{"compound": "MgInGaHfO6", "space_group": "R3", "method": "AK13", "theoretical energy band gap [eV]": 4.15}
{"compound": "Gd3GaO", "space_group": "P-4m2", "method": "DFT-HSE06", "theoretical energy band gap [eV]": 0.00}
{"compound": "HfSnS4", "space_group": "P3m1", "system": "(0001) in-plane biaxial strain of +0.75%", "method": "PBE0-1/3", "theoretical energy band gap [eV]": 3.23}
{"compound": "ZrTi2Co6Sn3", "space_group": "Immm", "method": "PBEsol+DMFT", "theoretical energy band gap [eV]": 0.00}
{"compound": "BeCu2GeTe4", "space_group": "I-42m", "method": "mBEEF", "theoretical energy band gap [eV]": 0.00}
{"compound": "SiSe2 (silicon diselenide)", "space_group": "Ibam", "lab value": "SiSe2 (phase not stated): band gap 2.4 eV", "method": "HISS", "theoretical energy band gap [eV]": 2.83}
{"compound": "Na4H2O2BrCl", "space_group": "Pm", "method": "LC-ωPBE", "theoretical energy band gap [eV]": 10.33}
{"compound": "AgCNS", "space_group": "C2/c", "system": "+4.5% shear strain between [010] and [100]", "lab value": "AgCNS (C2/c): band gap 3.4 eV (powder, nanostructure, diffuse reflectance)", "method": "DFT-r2SCAN", "remark": "doubtful: it relaxed to a cell whose proportions differ from the given one's by over 8%", "theoretical energy band gap [eV]": 2.70}
{"compound": "YGa4AlN6", "space_group": "P3m1", "method": "LAK", "theoretical energy band gap [eV]": 2.52}
{"compound": "AuCuGa2Se4", "space_group": "I-4", "method": "DFT-HSE06", "theoretical energy band gap [eV]": 0.88}
{"compound": "Zr3N2", "space_group": "R-3m", "system": "at 1.5 GPa", "method": "DFT-r2SCAN", "theoretical energy band gap [eV]": 0.00}
{"compound": "AuSn2Sb", "space_group": "R-3m", "system": "(0001) in-plane biaxial strain of +3%", "method": "DFT-PBEsol", "theoretical energy band gap [eV]": 0.00}